Computed values

| Crystal | Space group | Case | experiment | Theory | Remark | Result |
|---|---|---|---|---|---|---|
| Sr2Pd | Fm-3m | - | - | rev-vdW-DF2 | - | longitudinal acoustic velocity (polycrystalline average) 3.132 km s⁻¹; polycrystalline shear wave velocity 1.580 km s⁻¹; Debye temperature derived from elastic moduli 162.9 K |
| CaAg2In | Fm-3m | at 1.5 GPa | - | r2SCAN | without LO-TO splitting | highest optical phonon frequency at Γ 205 1/cm |
| La2Ni3Ge | P-6m2 | - | - | HSE06 | - | enthalpy of formation -0.50 eV per atom |
| VNi2 | Cmcm | - | - | PBEsol | - | magnetization M 0.16 μB per atom |
| Cu3Sb | P63/mmc | - | - | PBEsol | - | room-temperature resistivity 17.1 μΩ·cm |
| La6Sn2ON | Fm-3m | - | - | HSE06 | - | longitudinal acoustic velocity (polycrystalline average) 4.342 km s⁻¹; polycrystalline shear wave velocity 2.472 km s⁻¹; Debye temperature derived from elastic moduli 275.8 K |
| TiMo2 | Fd-3m | - | - | HSE06 | - | theoretical bandgap 0.00 eV |
| rutile SnO2 | - | +2% (100) biaxial strain | unstrained SnO2 (P42/mnm): volume = 11.92 Å³/atom (diffraction) | HSE06 | - | volume per atom 12.2 Å^3/atom |